Computed values

r²SCAN run on tetragonal Be2Os4Si3 (I4/mmm) finished: volume per atom = 11.9 Å^3/atom
r²SCAN+rVV10 run on monoclinic AgCsF5 (P2_1) finished: maximum local magnetic moment = 0.35 μB, saturation magnetization = 0.00 T
r²SCAN+U run on orthorhombic Ni3La4Sr2O11 (Immm) finished: volume per atom = 13.7 Å^3/atom
GGA-PBE run on tetragonal CuIrNdGe2 (P4/nmm) finished: theoretical density = 9.74 g/cm3, energy relative to competing phases = 17 meV atom⁻¹, density of states at the Fermi level = 0.47 per eV per atom
GGA-PBE run on RbGdS2 (R-3m) finished: volume per atom = 28.4 Å^3/atom [experiment: volume 27.71 Å³/atom (293 K, diffraction)]
r²SCAN run on cubic PdCdTl2F6 (Fm-3m) finished: maximum local magnetic moment = 1.39 μB, saturation magnetization = 0.00 T, energy of the lowest non-ferromagnetic order relative to the ferromagnetic state = -25.1 meV per magnetic atom
r²SCAN+rVV10 run on orthorhombic CsCrCl3 (cesium chromium trichloride) (C222_1) finished: net magnetization = 0.00 Bohr magnetons per atom
r²SCAN run on rhombohedral Ir3Ba2B2 (R-3m), spin polarisation off finished: shear modulus = 59 GPa, E-modulus = 153 GPa